Simulation summary

Calculations on monoclinic Ta3Nb3As3Sb2P in C2 (-2.25% biaxial strain in the (001) plane) with DFT (LDA) yield a cell volume per atom of 17.2 Å³/atom.
With DFT-PBEsol, we obtain for orthorhombic tantalum rhodium boride (TaRh2B4) in Immm a Debye temperature ΘD from the average sound velocity of 623.2 K.
Calculations on tetragonal barium gallium silicide (BaGa4Si3) in P4/mmm with DFT-PBEsol yield a basal-plane ρe-ph at 300 K of 9.648 uOhm cm, a phonon-limited resistivity along the c axis at 300 K of 68.15 uOhm cm, an electron-phonon coupling parameter of 0.447 and an electronic MFP λe (T = 300 K) of 10.73 nm.
With DFT-PBEsol, we obtain for tetragonal yttrium vanadium oxide (YVO4) in P4/nbm an energy relative to the I41/amd phase of 74.58 meV per atom.
Calculations on orthorhombic chromium silicide (CrSi2) in Fddd (+3% biaxial strain in the (001) plane) with AM05 yield an E(ε) − E(0) of 21.73 meV per atom and a mean biaxial stress (tension positive) of 9.451 GPa.
With DFT-PBEsol, we obtain for rhombohedral indium aluminum sulfide (InAlS3) in R3c (-4.5% uniaxial strain along [0001]) an E(ε) − E(0) of 13.94 meV per atom and a stress along the uniaxial loading direction (positive for tension) of -5.046 GPa.
Calculations on InVO4 in F-43m with DFT-r2SCAN (remark: without LO-TO splitting) yield an ω_max(Γ) of 1002 cm-1. Experiment gives InVO4 (Cmcm) a highest zone-centre phonon of 918 cm⁻¹ (Raman).
With DFT-HSE06, we obtain for rhombohedral sodium silver thallium chloride (NaAg2TlCl6) in R3 a formation enthalpy of -0.93 eV/atom.
Calculations on CsRbLi2Se2 in P4mm with DFT-r2SCAN yield a cell volume per atom of 28.0 Å³/atom.
With DFT-r2SCAN, we obtain for rhombohedral ZnSnPAs in R3m a cell volume per atom of 24.0 Å³/atom.
Calculations on trigonal CdHg2STe2 in P3m1 with r2SCAN0 yield a calculated band gap of 0.98 eV.
With DFT-HSE06, we obtain for monoclinic cesium rubidium lead fluoride (CsRbPb2F6) in Pm a calculated band gap of 5.30 eV.
Calculations on monoclinic cesium beryllium arsenide (CsBeAs) in C2/m with DFT-PBEsol yield a CBM effective mass of 0.64 mₑ.
Calculations on trigonal Mg5HgS2Te4 in P3m1 with PET-OMat-S (machine-learned potential) yield a frequency of the lowest Γ-point optical mode (negative values denote imaginary frequencies) of 19.29 cm-1.
Calculations on rhombohedral indium aluminum nitride (In4Al3N7) in R3m with SOGGA11 yield a mh* (harmonic average over directions) of 0.447 mₑ.
With DFT-r2SCAN, we obtain for orthorhombic magnesium nitride (MgN6) in Fddd a highest phonon frequency at q = 0 for the cell used in the calculation of 2261 cm-1.